With vdW-DF-C09, we obtain for Mn3CuAu2Sn2 (No. 38) (+2% uniaxial deformation along [100]) a calculated band gap of 0.00 eV.
With HSE06@PBE, we obtain for Zn3S2Se (No. 8) a calculated band gap of 2.79 eV.
Calculations on CuInGeSe4 (No. 82) (+2% (001) biaxial strain) with GLLB-SC yield a calculated band gap of 1.80 eV. As measured, unstrained CuInGeSe4 (tetragonal) has a band gap of 1.26 eV.
Calculations on Zn2SSe (P3m1) with HSE06@PBE yield a calculated band gap of 2.55 eV.
Calculations on KNaTe (Pnma) with GLLB-SC yield a calculated band gap of 4.58 eV.
With DFT (LDA), we obtain for Zn3BiPAs2 (P-6m2) a calculated band gap of 0.00 eV.
Calculations on an ultrathin sheet of germanium diselenide (keeping the HfSe2 lattice) with PW91 (remark: doubtful: the gap is so narrow that the bands may be crossed or inverted) yield a calculated band gap of 0.13 eV.
With DFT-HSE06, we obtain for NiTi2S2Se2 (C2/m) a calculated band gap of 0.00 eV.
Calculations on Ca3PVO7 (I4mm) with DFT-PBE yield a calculated band gap of 0.00 eV.
With HSE06@PBE, we obtain for ZrSi3O8 (C2) (+4.5% shear strain between [010] and [100]) a calculated band gap of 6.90 eV.
Calculations on tetragonal molybdenum monoboride with DFT (LDA) yield a calculated band gap of 0.00 eV. Experimentally, MoB (I41/amd) has a band gap of 0 eV (α, metallic, no gap).
With DFT-PBE, we obtain for GaAlO3 (No. 167) (keeping the InAlO3 lattice) a calculated band gap of 2.06 eV. Experimentally, GaAlO3 (alloy, R-3c) has a band gap of 6.45 eV (film, XPS energy-loss onset).